First-principles data

Crystal; Space group; System; Theory; Remark; Result; experimental value
Mn9NdSi2; I4_1/amd, #141; -; PBE; -; atomic volume 12.9 Å³/atom; -
NbPtS2Se2; P-6m2, #187; -; r2SCAN+rVV10; -; theoretical band-gap energy 0.00 eV; -
AlGaN4Sc2; R3m, #160; 6 GPa; PBE; -; me* 0.38 m₀; -
Co2IrPtSi4; Pm, #6; at the lattice parameters of IrCo2NiSi4; PBEsol; -; electronic DOS in a window of about ±0.2 eV centered on the Fermi energy 0.327 states/eV per atom; -
GeSSeSn; -; atomically thin sheet, +1% uniaxial strain along the shortest lattice vector; WC; doubtful: the k-points may have missed a band edge, or a crossing of bands; electron affinity χ 3.74 eV; -
S4SnW; P3m1, #156; -; rSCAN; -; electronic DOS in a window of about ±0.2 eV centered on the Fermi energy 0.217 states/eV per atom; -
HgTe3Zn2; I-4m2, #119; -; Stillinger-Weber (force field); -; lowest zone-center optical phonon frequency (negative if imaginary) 51.47 cm-1; -
O4Ru; C2/c, #15; 4 GPa; r2SCAN+rVV10; -; me* 2.97 m₀; -
Mg2N4SiSn; I-4, #82; -; HSE06@PBE; -; theoretical lowest direct band-gap energy E_dir 3.514 eV; -
Cr4F13Rb; I-4, #82; -; PBE+U; -; atomic volume 14.6 Å³/atom; -
NbN; Fm-3m; -; LDA; -; "electronic DOS in a window of about ±0.2 eV centered on the Fermi energy 0.455 states/eV per atom; ⟨vF⟩ 8.725 10⁵ m/s"; -
HfTi3Si4; Pm; -1% biaxial strain in the (001) plane; r²SCAN; -; "electronic DOS in a window of about ±0.2 eV centered on the Fermi energy 0.266 states/eV per atom; E_strained − E_unstrained 3.134 meV/atom; average in-plane normal stress (+ tensile, − compressive) -3.095 GPa"; -
AuPd3; Pm-3m, #221; at the lattice parameters of Cu3Au; r²SCAN; doubtful; electronic DOS in a window of about ±0.2 eV centered on the Fermi energy 0.957 states/eV per atom; -
GeO8SiZr2; P3, #143; -0.75% [11-20] uniaxial strain; PBEsol; -; "unit cell dimension a 5.861 angstrom; c 9.694 angstrom; mass density 2.380 g cm⁻³; average nearest-neighbor distance 1.728 angstrom; shortest Ge–neighbor distance in the first coordination shell 1.740 angstrom; longest Ge–neighbour distance in the first coordination sphere 1.742 angstrom"; -
CoNi4Si10; R-3m, #166; -; PBEsol; -; atomic volume 12.9 Å³/atom; -
rutile SnO2; P42/mnm; started as Imma; PET-MAD-S 1.6 (machine-learned potential); -; ΔE relative to the rutile structure 1.12 meV/atom; -
Ba2O6SrTe; R-3, #148; -; HSE06@PBE; -; theoretical band-gap energy 5.21 eV; -
FRb; Fm-3m, #225; +1% [110] uniaxial strain; PBE; -; atomic volume 23.0 Å³/atom; unstrained FRb (Fm-3m): volume 22.43 Å³/atom (diffraction)
Mo3S8Ti; P-6m2, #187; -; GFN1-xTB (tight binding); doubtful: it relaxed to a cell whose proportions differ from the given one's by over 8%; "G_VRH 20.87 GPa; E_Hill 55.43 GPa; second-order elastic constant C11 143.7 GPa; second-order elastic constant C12 46.78 GPa; second-order elastic constant C13 13.34 GPa"; -
NaNbO2; R-3m, #166; -; PW91; -; atomic volume 11.3 Å³/atom; NaNbO2 (P63/mmc): volume 11.01 Å³/atom (diffraction)
GeSc; Fm-3m, #225; -; PET-MAD-S 1.6 (machine-learned potential); without LO-TO splitting; highest Γ-point phonon frequency 259 cm-1; -
CdO6Sn2Zn; R3, #146; -; PBEsol; -; "unit cell dimension a 5.415 angstrom; c 14.42 angstrom; mass density 6.956 g cm⁻³; average nearest-neighbor distance 2.065 angstrom; shortest Cd–neighbor distance in the first coordination shell 2.200 angstrom; longest Cd–neighbour distance in the first coordination sphere 2.463 angstrom"; -
O6RuSr2Zr; I4/m, #87; +2% [001] uniaxial strain; PBE; -; total magnetic moment per atom 0.20 Bohr magnetons per atom; -
Hf2SSeSi2; P4mm, #99; +1% [001] uniaxial strain; MACE-MPA-0 (machine-learned potential); -; "E_strained − E_unstrained 0.690 meV/atom; axial stress under uniaxial loading (tensile positive) 1.201 GPa"; -